According to PBE+D3(BJ), CuPt-ordered GaAlAs₂(112̄0) (10.0 Å thick film) has a calculated electronic band gap of 0.75 eV.
At the HSE06@PBE level, corundum-type gallium sesquioxide(0001) (9.0 Å thick film) shows a calculated electronic band gap of 4.62 eV. In experiments on bulk Ga2O3 (α, corundum, R-3c), the band gap is 5.1 eV.
At the HSE06 hybrid DFT level, a two-dimensional (2D) nanosheet of MoTeSe shows a calculated electronic band gap of 0.00 eV.
At the r2SCAN+D4 level, a sheet of BiSbSeTe2 (R3m) (1 layer) shows a calculated electronic band gap of 1.00 eV.
According to DFT (PBE), the (010) surface of Cd3SSeTe (Imm2) (8.8 Å film) has a calculated electronic band gap of 1.16 eV.
At the rev-vdW-DF2 level, a sheet of alpha-GeSe (Pnma) (2 layers) shows a calculated electronic band gap of 1.00 eV. When GeSe (Pnma) is measured, the band gap is 1.26 eV (nanostructure, 4 layers, diffuse reflectance).
According to HSE06 hybrid DFT, ferroelectric lithium metatantalate(112̄0) (10.3 Å thick film) has a calculated electronic band gap of 4.98 eV. Experiment gives bulk LiTaO3 (R3c) a band gap of 4.8 eV (powder, UV-vis diffuse reflectance).
At the DFT (PBE) level, PdNi(112̄0) (R3̄m, No. 166) (9.3 Å thick film) shows a calculated electronic band gap of 0.00 eV.